Simulation summary

| crystal | space group | case | experiment | functional | result |
|---|---|---|---|---|---|
| GaGe6As | I-42m, #121 | (001) face | - | r²SCAN | surface formation energy 0.85 J m⁻² |
| ScYTe2Se2 | P-1, #2 | temperature: 600, bands: hse06, carriers: electrons, doping: 19 | - | r2SCAN's bands fitted to HSE06's (with spin-orbit coupling) | Eg used (HSE06+SOC) 0.59 eV |
| SiO2 | I-42d, #122 | - | SiO2 (rutile (stishovite), P42/mnm): highest zone-centre phonon 967 cm⁻¹ (Raman scattering) | r²SCAN | frequency of the highest optical mode at q = 0 neglecting LO–TO splitting 1211 1/cm; strength of the most intense infrared absorption line from 770 to 1250 cm⁻¹, normalised to the whole-spectrum total 28 %; IR intensity of the strongest mode between 770 and 1250 cm⁻¹ 747 km/mol per formula unit; total IR intensity per unit volume between 770 and 1250 cm⁻¹ 60.68 km/mol per Å³; wavenumber of the most intense infrared band in the 770–1250 cm⁻¹ region 1071 1/cm |
| santarosaite (CuB2O4) | - | - | volume 8.82 Å³/atom (diffraction) | r2SCAN+U | atomic volume 8.8 Å3/atom |
| rock-salt TaC | Fm-3m, #225 | - | plasma energy 7.9 eV (fit to optical phase data) | r2SCAN+rVV10, from the optical spectrum | plasma frequency ωp of the free electrons 8.48 eV |
| W3TiN4 | Pm-3m, #221 | - | - | r²SCAN | density ρ 13.57 g/cm3; energy relative to competing phases 539 meV atom⁻¹; Fermi-level density of states 0.58 per eV per atom |
| NiScAs | F-43m, #216 | - | - | r²SCAN | density ρ 6.10 g/cm3; energy relative to competing phases 7 meV atom⁻¹; atomisation energy per atom 4.93 eV per atom |
| AgSr2Sb | Fm-3m, #225 | (111) face | - | r2SCAN+rVV10 | surface formation energy 0.65 J m⁻² |
| TaIr | P4/mmm | - | - | r²SCAN | magnetization M 0.00 Bohr magnetons per atom |
| CaAs2O6 | P-31m | temperature: 300 | - | r²SCAN | lattice contribution to the c-axis thermal conductivity at 300 K from Boltzmann transport theory at the r2SCAN level 7.78 W/m·K |
| VTaO4 | I41md, #109 | - | - | r2SCAN+U | E(lowest non-FM order) − E(FM) -18 meV per magnetic atom |
| Ti4MgO9 | P-1, #2 | - | - | HSE | magnetization M 0.00 Bohr magnetons per atom |